DFT results

## monoclinic Ba3S8Sn2Sr [C2, no. 5]
DFT (PBEsol) results
volume per atom: 28.5 Å^3/atom

## rhombohedral As6Ga5In3P2 [R3m, no. 160], P = 1 GPa
HSE06 hybrid DFT results
volume per atom: 24.0 Å^3/atom

## CsRbPdCl4 [Pmmm]
N12 results
volume per atom: 35.7 Å^3/atom

## tetragonal GeO4Zr [I41md, no. 109]
DFT-LDA results
volume per atom: 10.9 Å^3/atom
measured: GeO4Zr (I41/a): volume = 10.41 Å³/atom (diffraction)